{"compound": "γ-CuBr", "space_group": "F-43m", "method": "PET-OMAD-S (machine-learned potential)", "G_VRH [GPa]": 10.18, "isotropic Young's modulus in the Voigt–Reuss–Hill (VRH) scheme [GPa]": 28.74, "C11 [GPa]": 61.11, "C12 [GPa]": 50.91, "C44 [GPa]": 16.11, "νH": 0.412, "measured": "C11 = 43.5 GPa, C12 = 34.9 GPa, C44 = 14.7 GPa"}
{"compound": "AlCu", "space_group": "R-3m", "method": "PET-OMAD-S (machine-learned potential)", "G_VRH [GPa]": 38.24, "isotropic Young's modulus in the Voigt–Reuss–Hill (VRH) scheme [GPa]": 102.6, "C11 [GPa]": 145.9, "C12 [GPa]": 86.08, "C13 [GPa]": 76.49, "C33 [GPa]": 212.4, "measured": "AlCu (body-centred orthorhombic): Young's modulus = 138 GPa"}
{"compound": "Ca2AsI", "space_group": "R-3m", "method": "PET-OMAD-S (machine-learned potential)", "G_VRH [GPa]": 19.46, "isotropic Young's modulus in the Voigt–Reuss–Hill (VRH) scheme [GPa]": 47.95, "ω_max(Γ) of the simulation cell [1/cm]": 220.1, "νH": 0.232, "longitudinal acoustic velocity (polycrystalline average) [km s⁻¹]": 3.766, "shear sound speed (polycrystalline) [km s⁻¹]": 2.225}
{"compound": "3C-SiC", "space_group": "F-43m", "system": "+2% uniaxial strain along [001]", "method": "PBEsol", "G_VRH [GPa]": 184.7, "isotropic Young's modulus in the Voigt–Reuss–Hill (VRH) scheme [GPa]": 430.1, "strain-induced change in total energy [meV/atom]": 4.080, "uniaxial normal stress (compression negative) [GPa]": 6.579, "νH": 0.164, "measured": "unstrained SiC (F-43m): Young's modulus = 440 GPa (polycrystal, CVD, over 99.99% dense); unstrained SiC (zinc blende (3C, beta), F-43m): shear modulus = 192 GPa (quoted earlier experiment); unstrained SiC (β, F-43m): Poisson's ratio = 0.17"}
{"compound": "YLuPt2Sb2", "space_group": "P-4m2", "method": "PET-OMAD-S (machine-learned potential)", "G_VRH [GPa]": 52.85, "isotropic Young's modulus in the Voigt–Reuss–Hill (VRH) scheme [GPa]": 135.5, "ω_max(Γ) of the simulation cell [1/cm]": 199.3, "YPtSb–LuPtSb mixing energy (F-43m endmembers as reference) [meV/atom]": 0.739, "νH": 0.282, "longitudinal acoustic velocity (polycrystalline average) [km s⁻¹]": 4.000}
{"compound": "tetragonal TiH2", "system": "P = 12 GPa", "method": "PET-OMAD-S (machine-learned potential)", "G_VRH [GPa]": 33.98, "isotropic Young's modulus in the Voigt–Reuss–Hill (VRH) scheme [GPa]": 95.93, "C11 [GPa]": 288.2, "C12 [GPa]": 127.9, "C13 [GPa]": 157.2, "C33 [GPa]": 191.9}
{"compound": "diamond-cubic Ge", "space_group": "Fd-3m", "system": "P = 4 GPa", "method": "PBEsol", "G_VRH [GPa]": 51.93, "isotropic Young's modulus in the Voigt–Reuss–Hill (VRH) scheme [GPa]": 129.9, "C11 [GPa]": 136.0, "C12 [GPa]": 62.17, "C44 [GPa]": 65.27, "measured": "Ge (Fd-3m) at ambient pressure: Young's modulus = 130 GPa, C12 = 48.3 GPa (single crystal, 300 K); Ge (cubic, Fd-3m) at ambient pressure: C11 = 128.9 GPa (single crystal), C44 = 67 GPa (single crystal, 298 K, adiabatic); Ge (diamond, Fd-3m) at ambient pressure: shear modulus = 56.6 GPa (isotropic polycrystal average)"}
{"compound": "NbTiB", "space_group": "P3m1", "method": "PET-MAD-S 1.6 (machine-learned potential)", "G_VRH [GPa]": 60.48, "isotropic Young's modulus in the Voigt–Reuss–Hill (VRH) scheme [GPa]": 158.8, "C11 [GPa]": 283.5, "C12 [GPa]": 87.64, "C13 [GPa]": 68.07, "C33 [GPa]": 263.4}
{"compound": "rhombohedral NbLiO3", "space_group": "R3c", "system": "P = 16 GPa", "method": "PBEsol", "G_VRH [GPa]": 82.55, "isotropic Young's modulus in the Voigt–Reuss–Hill (VRH) scheme [GPa]": 214.7, "C11 [GPa]": 281.6, "C12 [GPa]": 123.0, "C13 [GPa]": 127.3, "measured": "NbLiO3 (R3c) at ambient pressure: shear modulus = 68 GPa, Young's modulus = 170 GPa, C11 = 201.25 GPa (single crystal, constant electric field, Brillouin scattering), C12 = 55 GPa (single crystal, 298 K), C13 = 72 GPa"}
{"compound": "4H-ZnS", "system": "P63mc starting geometry", "method": "PBEsol", "G_VRH [GPa]": 34.43, "isotropic Young's modulus in the Voigt–Reuss–Hill (VRH) scheme [GPa]": 90.18, "energy difference ΔE with respect to the zincblende phase [meV/atom]": 1.37, "νH": 0.310, "longitudinal acoustic velocity (polycrystalline average) [km s⁻¹]": 5.450, "measured": "ZnS (F-43m): shear modulus = 31.5 GPa (295 K, Voigt-Reuss-Hill average of measured elastic constants); ZnS (phase not stated): Young's modulus = 75 GPa (polycrystal, CVD), Poisson's ratio = 0.29 (CVD); ZnS (sphalerite, F-43m): longitudinal speed of sound = 5.36 km/s"}
{"compound": "rocksalt MgO", "method": "PBEsol", "G_VRH [GPa]": 126.3, "isotropic Young's modulus in the Voigt–Reuss–Hill (VRH) scheme [GPa]": 299.4, "C11 [GPa]": 295.4, "C12 [GPa]": 89.96, "C44 [GPa]": 145.0, "measured": "shear modulus = 131 GPa, Young's modulus = 303.4 GPa (ceramic), C11 = 286 GPa (periclase, single crystal, 298 K), C12 = 95.1 GPa (293 K), C44 = 155.8 GPa (cubic, single crystal, 298 K)"}
{"compound": "AlLi2Ti", "space_group": "Fm-3m", "method": "MACE-MPA-0 (machine-learned potential)", "G_VRH [GPa]": 52.15, "isotropic Young's modulus in the Voigt–Reuss–Hill (VRH) scheme [GPa]": 117.8, "C11 [GPa]": 92.85, "C12 [GPa]": 33.15, "C44 [GPa]": 75.76, "νH": 0.130}
{"compound": "epsilon-FeSi", "space_group": "P2_13", "method": "PBEsol", "G_VRH [GPa]": 152.7, "isotropic Young's modulus in the Voigt–Reuss–Hill (VRH) scheme [GPa]": 378.0, "C11 [GPa]": 422.9, "C12 [GPa]": 149.0, "C44 [GPa]": 164.1, "νH": 0.238, "measured": "shear modulus = 116.5 GPa (ultrasonic interferometry with synchrotron X-rays), Young's modulus = 312 GPa (polycrystal, 273 K, flexural resonance), C11 = 316.7 GPa (single crystal, 300 K), C12 = 112.9 GPa (single crystal, 292.8 K, ultrasonic pulse-echo), C44 = 125.2 GPa (single crystal, 300 K)"}
{"compound": "tetragonal TiPbO3", "space_group": "P4mm", "method": "PET-OMAD-S (machine-learned potential)", "G_VRH [GPa]": 42.80, "isotropic Young's modulus in the Voigt–Reuss–Hill (VRH) scheme [GPa]": 108.0, "C11 [GPa]": 228.7, "C12 [GPa]": 99.98, "C13 [GPa]": 71.36, "C33 [GPa]": 48.49, "measured": "Young's modulus = 81 GPa (298 K), C11 = 235 GPa (perovskite, 300 K, Brillouin scattering), C12 = 97 GPa (perovskite, 300 K, Brillouin scattering), C13 = 99 GPa (single crystal, Brillouin scattering), C33 = 66 GPa (tetragonal)"}
{"compound": "RbO3I", "space_group": "R3m", "method": "r2SCAN", "G_VRH [GPa]": 17.28, "isotropic Young's modulus in the Voigt–Reuss–Hill (VRH) scheme [GPa]": 42.84, "C11 [GPa]": 53.68, "C12 [GPa]": 17.79, "C13 [GPa]": 16.75, "C33 [GPa]": 39.59}
{"compound": "AlYN2", "space_group": "P3m1", "method": "MACE-MPA-0+D3(BJ) (machine-learned potential)", "G_VRH [GPa]": 38.06, "isotropic Young's modulus in the Voigt–Reuss–Hill (VRH) scheme [GPa]": 104.7, "C11 [GPa]": 201.5, "C12 [GPa]": 102.6, "C13 [GPa]": 106.4, "C33 [GPa]": 236.8}